Benchmark for Nd3Si2S8Br (C2/c)

### Density
| source | value | notes |
|---|---|---|
| r²SCAN | 4.15 g/cm³ | calculated |
| HSE | 4.15 g/cm³ | calculated |
| experiment | 4.261 g/cm³ | single crystal, calculated from the X-ray cell |

### Volume
| source | value | notes |
|---|---|---|
| HSE | 23.57 Å³/atom | calculated |
| r²SCAN | 23.6 Å³/atom | calculated |
| experiment | 22.97 Å³/atom | diffraction |